With a sum over the Fermi surface (r2SCAN on LDA's structure, without spin-orbit coupling), we obtain for Pb2Ta3S6 (space group R3m) a mean free-carrier plasma frequency ωpl of 4.20 eV, a minimum plasma energy ħω_p over all directions of 1.07 eV, a largest principal value of the plasma frequency tensor of 5.09 eV, a root mean square Fermi velocity of 5.61 10⁵ m/s, an electron mean free path–resistivity product λρ_0 of 18.8 10⁻¹⁶ Ω m² and a ρλ along the best axis of 13.0 10⁻¹⁶ Ω m². With r²SCAN, we obtain for gallium orthophosphate (space group Imma) a static k value of 7. When GaPO4 (P3121) is measured, the static permittivity is 6.1 (along a, constant stress). Calculations on NaLaCu2As2 (space group Pnnm) with r²SCAN yield a modulus of elasticity in shear of 43 GPa and a Young's modulus of elasticity of 106 GPa. Calculations on manganese dibromide (space group P-3m1) with r2SCAN+U yield a volume per atom of 29 Å3/atom. With r²SCAN, we obtain for Zn3GaRhO6 (space group R3m) a K0 of 184 GPa. With r²SCAN, we obtain for Ba2LaAsO6 (space group Fm-3m) a volume per atom of 15 Å3/atom. With GGA-PBEsol, we obtain for FrBiF6 (space group R-3) a crystallographic density Dx of 5.61 g/cc. With r2SCAN+D4, we obtain for Ti(SCN)2Cl2 (space group P-1) a ΔHf of -0.6 eV per atom. With DD-r2SCANH with spin-orbit coupling, we obtain for KSrRhH6 (space group F-43m) a computed electronic band gap of 5.5 eV. Calculations on Cs2MgH4 (space group I4/mmm) with the Bethe-Salpeter equation (on r2SCAN's bands) yield a lowest singlet exciton binding energy from the Bethe–Salpeter equation of 0.513 eV, a splitting between the lowest singlet and the lowest bright exciton of 122 meV, an energy difference ΔE between the first non-dark singlet state and the lowest singlet state of 122 meV, a total oscillator strength density of the lowest-lying bright exciton of 1.37 per nm³, an oscillator strength of the first bright exciton along its strongest polarization direction of 4.1 per nm³ and an exciton singlet–triplet splitting of 170.9 meV. With r²SCAN, we obtain for HfTaOs2 (space group Fm-3m) a crystallographic density Dx of 18.70 g/cc, a formation energy with respect to competing phases of 77 meV/atom, a cohesive energy of the solid of 8.14 eV per atom and a density of states at the Fermi level of 0.76 per eV per atom. With GGA-PBEsol, we obtain for ZrGeSb (space group Pnma) a crystallographic density Dx of 7.63 g/cc and a density of states at the Fermi level of 0.43 per eV per atom. Calculations on LiIr2Si (space group Fm-3m) with isotropic Eliashberg theory in r2SCAN yield an isotropic Eliashberg Tc (r2SCAN) of 0.0 K. With r2SCAN with independent particles and HSE06's gap, at long wavelengths, we obtain for Li2Ge3ON4 (space group Cm) (gap: HSE06, wavelength: 589, thickness: 500) a static refractive index in the independent-particle approximation of 2.07 and a long-wavelength birefringence in the independent-particle approximation of 0.030. Calculations on m-lanthanum orthovanadate with r2SCAN+rVV10 yield a volume per atom of 14 Å3/atom. As measured, LaVO4 (P21/c) has a volume of 13.90 Å³/atom (293 K, diffraction). Calculations on BaCuIn6 (space group P4/mmm) with r²SCAN yield a width of the photon-energy interval showing hyperbolic behaviour of 0.00 eV, a C*ab of 2, a L* of 83, an a* of 1, a b* of -2 and a lowest principal plasma energy of 3.59 eV. With r2SCAN+rVV10, we obtain for MgTlSb (space group P4/nmm) (remark: without LO-TO splitting) a highest phonon wavenumber at q = 0 (without LO–TO splitting) of 230 cm^-1. With r2SCAN, from the Fermi surface, we obtain for FePd2H2 (space group I4/mmm) a mean free-carrier plasma frequency ωpl of 4.11 eV. With r²SCAN, we obtain for Li3Pt3H4 (space group P2/m) a volume per atom of 9 Å3/atom. With HSE06+D3, we obtain for Zn2SeBr2 (space group P-4m2) a computed minimum vertical gap between the valence and conduction bands of 3.30 eV, a crystallographic density Dx of 4.78 g/cc and a formation energy with respect to competing phases of 6 meV/atom. With a calculation of effective masses (r2SCAN on HSE06's structure, without spin-orbit coupling), we obtain for double perovskite Ba2CdWO6 a smallest principal effective mass of holes of 0.84 m_0, a hole effective mass in the heaviest direction of 0.84 m_0, an energy separation between the highest and second-highest valence bands at the VBM k-point of 0.39 eV, a smallest vertical gap to the next band up among states near the conduction band edge of 0.61 eV and a minimum splitting between the top two valence bands near the VBM of 0.00 eV. Calculations on Ba3Ir2H12 (space group P-3m1) with r²SCAN yield a crystallographic density Dx of 5.81 g/cc, a formation energy with respect to competing phases of -71 meV/atom and a cohesive energy of the solid of 3.52 eV per atom. With HSE06, we obtain for KScO2 (space group R-3m) a computed minimum vertical gap between the valence and conduction bands of 5.89 eV. Calculations on CuTaO3 (space group R-3c) with r2SCAN+rVV10 yield a ΔHf of -2.3 eV per atom. Calculations on CsBiHgSe3 (space group Cmcm) with r²SCAN yield a high-frequency dielectric constant of 8.07. With DD-r2SCANH with spin-orbit coupling, we obtain for thorium nitride iodide (space group P4/nmm) a computed electronic band gap of 3.9 eV. With r2SCAN, from the optical spectrum, we obtain for ZrNiP (space group P63/mmc) an intraband plasma frequency of 4.20 eV. With r2SCAN+rVV10, we obtain for Nb2O4IBr (space group Pm) a net spin moment of 0.0 Bohr magnetons per atom. Calculations on NaCaAs (space group Pnma) with r²SCAN yield a ΔHf of -1.0 eV per atom. With HSE06, we obtain for KThNbO5 (space group P4/nmm) a computed electronic band gap of 5.8 eV. Calculations on ZrTiN (space group Cmmm) with r²SCAN yield a net spin moment of 0.0 Bohr magnetons per atom. With r2SCAN+rVV10, we obtain for Zr3Sb (space group I-42m) a largest principal value of ωp of 1.96 eV and a plasma frequency anisotropy ωp,max/ωp,mid of 1.5.